tetragonal PbSrTi2O6 (P4mm) ([110] axis strained by +3%, remaining dimensions unchanged) was studied in rVV10, where its energy relative to the unstrained structure equals 9.756 meV atom⁻¹ and its axial stress under uniaxial loading (tensile positive) equals 8.297 GPa.

Within PBE, an atomically thin sheet of cadmium iodide (strained +2% along both in-plane axes) is found to have a conduction-band effective mass of 0.52 m₀.

orthorhombic Ba2InSbSe5 (Cmc21) (uniaxial strain ε = +1.5% along [001]) was studied in SevenNet-0+D3(BJ) (machine-learned potential), where its volume per atom equals 30 Å³/atom. In experiments on unstrained Ba2InSbSe5 (Cmc21), the volume is 29.56 Å³/atom (153 K, diffraction).

Within PBE, rhombohedral PtCu5Al2 (R-3m) (at a pressure of 4 GPa) is found to have an electronic DOS in a window of about ±0.2 eV centered on the Fermi energy of 0.264 states/eV per atom.

rhombohedral K6NbAsSe8 (R3) was studied in PET-MAD-S 1.6 (machine-learned potential) (remark: without LO-TO splitting), where its highest optical phonon frequency at Γ equals 325 cm⁻¹.

Within PBE, monoclinic Au2P3 (C2/m) (at a pressure of 1.5 GPa) is found to have a first-shell Au bond distance (max.) of 2.354 Å and a ΔV/V0 of -1.826 %.

orthorhombic Hg4STe2Se (Pmm2) was studied in MACE-MPA-0 (machine-learned potential), where its volume per atom equals 33 Å³/atom.

Within PBEsol, monoclinic Ge2InSbTe5 (Cm) (in the unit cell of Ge2BiSbTe5) (remark: doubtful) is found to have an electronic DOS in a window of about ±0.2 eV centered on the Fermi energy of 0.161 states/eV per atom.

Sn2Si3C5 (P3m1) was studied in PET-OMat-S (machine-learned potential) (remark: without LO-TO splitting), where its highest optical phonon frequency at Γ equals 856 cm⁻¹.

Within PET-OMAD-S (machine-learned potential), monoclinic Sb2AsPO10 (C2) (uniaxial strain ε = -0.75% along [001]) is found to have a volume per atom of 13 Å³/atom.

An atomically thin sheet of SnZnSe2 (in the unit cell of SnZnS2) was studied in PBEsol (remark: doubtful), where its ionization potential (IP) equals 4.6 eV.

InAlNSb (R3m) (+3% shear strain between [0001] and [1-100]) was studied in PBE, where its average nearest-neighbor distance equals 2.173 Å, its shortest Al nearest-neighbour distance equals 1.868 Å and its first-shell Al bond distance (max.) equals 1.868 Å.

Within GLLB-SC, zinc-blende hafnium carbide (F-43m) (uniaxial strain ε = +1.5% along [001]) is found to have a calculated lowest direct band-gap energy E_dir of 1.105 eV.

Within PBEsol0, monoclinic Zr2SnPtS8 (C2/c) (remark: doubtful: it includes the strain energy of another functional's geometry) is found to have a relative energy vs. the C2/m ordering with 67% heteroatomic pairs of -4.066 meV atom⁻¹.

monoclinic PtIrGeSi (Pm) was studied in SevenNet-l3i5 (machine-learned potential), where its bulk modulus B equals 163 GPa.

Within PET-OMat-S (machine-learned potential), InS (P-6m2) (remark: doubtful: it includes the strain energy of another functional's geometry) is found to have a structural energy difference relative to the P63/mmc form of 3.50 meV atom⁻¹.